TaW4Mo4 [I4/mmm, No. 139] by SevenNet-0 (machine-learned potential) => volume 16.3 Å³/atom
CuWS4 [P2/c, No. 13] by r2SCAN+SOC => volume 18.4 Å³/atom
La3Te4 [I-43d], +2% uniaxial strain along [110] by GGA-PBEsol => volume 31.1 Å³/atom; vs lab value: unstrained La3Te4 (I-43d): volume = 31.88 Å³/atom (diffraction)
Hg3SnSe3Te [Amm2, No. 38] by GGA-PBEsol => volume 24.6 Å³/atom
W [Fd-3m, No. 227], +1.5% biaxial strain in the (001) plane by vdW-DF3-opt2 => volume 16.6 Å³/atom; vs lab value: unstrained W (Im-3m): volume = 15.85 Å³/atom (298 K, diffraction)
C26H34N4 [P-1], at 2 GPa by HSE06+D3 => volume 7.2 Å³/atom; vs lab value: C26H34N4 (P-1) at ambient pressure: volume = 8.30 Å³/atom (173 K, diffraction)
RuIn3 [P42/mnm, No. 136], -1.6% uniaxial strain along [100] by MACE-MPA-0 (machine-learned potential) => volume 22.6 Å³/atom
Hf2FeIr2CoGa2 [P-4m2, No. 115] by r2SCAN meta-GGA (remark: doubtful) => volume 14.8 Å³/atom
Ca3Mg [Cmcm, No. 63], +0.75% uniaxial strain along [001] by r2SCAN meta-GGA => volume 38.3 Å³/atom
Tl2CdTiS4 [I-42m, No. 121] by GGA-PBEsol => volume 23.8 Å³/atom
Mg5Pt3 [Cmmm, No. 65] by r2SCAN meta-GGA => volume 16.4 Å³/atom
TaAg2Cu [P4/mmm] by mBEEF => volume 15.6 Å³/atom
GaAlTe2 [P-6m2] by HSE06+D3 => volume 31.2 Å³/atom
MnFe14Co [Cmmm, No. 65], +1% uniaxial strain along [100] by GGA-PBEsol => volume 10.9 Å³/atom
GdPtAl4Ge2 [R-3m, No. 166] by r2SCAN meta-GGA => volume 19.6 Å³/atom
SrCd5Se6 [C2/m, No. 12] by r2SCAN meta-GGA => volume 24.3 Å³/atom